Simulation summary

r²SCAN gives rhombohedral CuCo3Mo3 in #160 (at 12 GPa) (remark: doubtful) a mean atomic volume of 12.6 Å³ per atom.
rVV10 gives monoclinic SnTiS2Se2 in #12 (+0.8% biaxial strain in the (100) plane) a mean atomic volume of 23.5 Å³ per atom.
PET-OMat-S (machine-learned potential) gives orthorhombic RuPbO3 in #62 a mean atomic volume of 12.6 Å³ per atom.
r2SCAN+rVV10 gives monoclinic Ge2H12B2N2 in #14 a mean atomic volume of 9.4 Å³ per atom.
SevenNet-0+D3(BJ) (machine-learned potential) gives monoclinic Ga4TeS3 in #12 (P1 order with 44% unlike pairs) a mean atomic volume of 23.3 Å³ per atom.
r²SCAN predicts that monoclinic Si5Ge3Sn2 in #8 (+1.5% uniaxial strain along [001]) has a mean atomic volume of 23.6 Å³ per atom.
r2SCAN+D3(BJ) predicts that trigonal Re2TiS4Se2 in #156 has a mean atomic volume of 20.0 Å³ per atom.
HSE06 predicts that hexagonal Cu2Pt3Ba in #191 has a mean atomic volume of 18.2 Å³ per atom.
WC gives orthorhombic TiBaO3 a mean atomic volume of 12.8 Å³ per atom. Measurements on it find a volume of 12.87 Å³/atom (diffraction).
HSE06 predicts that cubic PtNiCoTa in #216 has a mean atomic volume of 13.1 Å³ per atom.
r2SCAN+rVV10 predicts that cubic InMo4Ti in #216 has a mean atomic volume of 17.1 Å³ per atom.
PBE+U predicts that orthorhombic FeMnK2F7 in #74 has a mean atomic volume of 15.8 Å³ per atom.